Computed values

crystal	symmetry	system	lab value	theory	remark	V/N [Å³ per atom]
MgZn2O3	P63mc	at p = 6 GPa	-	r2SCAN	-	11.4
Pd3Ag3Sn2	Pmm2	-	-	PET-MAD-S 1.6 (machine-learned potential)	-	17.3
Zr2CSi	Pmmn	-	-	r2SCAN	-	16.3
FePtNi2	Pmmm	-	-	PBEsol	-	11.9
kesterite CZTS	-	-	volume 20.02 Å³/atom (293 K, diffraction)	PBE	-	20.5
HfZrTi2O8	I-4m2	-	-	PBEsol	-	12.1
Mn3Fe2Ni5	P4/mmm	(001) plane strained biaxially by -0.75%	-	PBE	-	12.0
RbKCu2O4	Amm2	(001) plane strained biaxially by -0.8%	-	MACE-MPA-0+D3(BJ) (machine-learned potential)	doubtful: it relaxed to a cell whose proportions differ from the given one's by over 8%	17.9
cinnabar mercury telluride	-	(0001) plane strained biaxially by +0.75%	unstrained HgTe (F-43m): volume 33.85 Å³/atom (diffraction)	PBE	-	33.4
HfC	P63/mmc	-	-	PBE	-	14.9
WMo3S4Se4	P3m1	(0001) plane strained biaxially by +1%	-	r2SCAN+D3(BJ)	-	19.4
Ga3AlN4	Pmc21	uniaxial strain ∥ [100]: +1.5%	-	PET-OMAD-S (machine-learned potential)	-	11.2
MnP-type NiSi	Pnma	-1.5% biaxial strain in the (100) plane	unstrained NiSi (Pnma): volume 12.09 Å³/atom (diffraction)	GFN1-xTB (tight binding)	doubtful: it relaxed to a cell whose proportions differ from the given one's by over 8%	13.7
spinel Y2CdS4	-	(001) plane strained biaxially by -3%	-	PBEsol	-	24.0
SiGe	R-3m	-	-	GFN1-xTB (tight binding)	-	23.2
HfZr2TiO8	Pmm2	-	-	PBEsol	-	10.4
KMgP	P4/nmm	-	-	PET-OMat-S (machine-learned potential)	-	25.4
Y2Sc2InN5	R3m	(0001) plane strained biaxially by +0.5%	-	PBEsol	-	12.8
Mo4SSe7	P3m1	-	-	PBE+D3(BJ)	-	19.4
SnZnTe2	Cm	-	-	PBE	-	29.8
Gd2Mo2O7	Fd-3m	+1% uniaxial strain along [001]	-	PET-OMat-S (machine-learned potential)	-	13.1
Sn2SeTe	R-3m	-	-	PBEsol	-	28.6
gold dioxide	Fmmm	-	-	rev-vdW-DF2	-	16.5
Ba2ZrMoO6	Fm-3m	uniaxial strain ∥ [111]: -1.2%	-	PBEsol	-	13.8